Computed values

With SCAN+rVV10, we obtain for B20 NiSi (P213) (-2% biaxial strain in the (001) plane) a near-Fermi-level density of states (DOS, window half-width ≈ 0.2 eV) of 0.289 states/eV per atom, an E_strain of 6.572 meV/atom and a direction-averaged in-plane stress σip (positive for tension) of -4.001 GPa.

Calculations on NiGa2S4 (C2/m) (-4.5% uniaxial strain along [010], other dimensions held) with PBE0 yield a calculated energy band gap of 2.5 eV. Measurements on unstrained NiGa2S4 (P-3m1) find a band gap of 1.6 eV (0 K, indirect absorption edge against temperature).

Calculations on Zn₄P₂IBr (No. 82) with r2SCAN yield a cell volume per atom of 25 Å³/atom.

Calculations on Rb₂PdCd₂Cl₈ (No. 12) with r2SCAN+D3(BJ)-ATM yield a mean high-frequency relative permittivity of 3.294 and an isotropically averaged refractive index n(λ → ∞) of 1.815.

With PBEsol+DMFT, we obtain for Heusler Co₂FeSi (+0.75% biaxial strain parallel to (001)) a largest long-lived d-shell local moment in the paramagnetic state of 2.519 μB and a largest unscreened (instantaneous) d-shell local moment of 2.724 μB.

With MGGAC, we obtain for InAl3AsSb3 (Amm2) a directionally averaged hole effective mass (harmonic mean) of 0.264 m_e.

Calculations on ScHf₃C₂S₂ (No. 156) with BEEF-vdW yield a near-Fermi-level density of states (DOS, window half-width ≈ 0.2 eV) of 0.341 states/eV per atom.

With r2SCAN+rVV10, we obtain for V₂Mn₃Si (No. 166) (remark: doubtful) a cell volume per atom of 12 Å³/atom.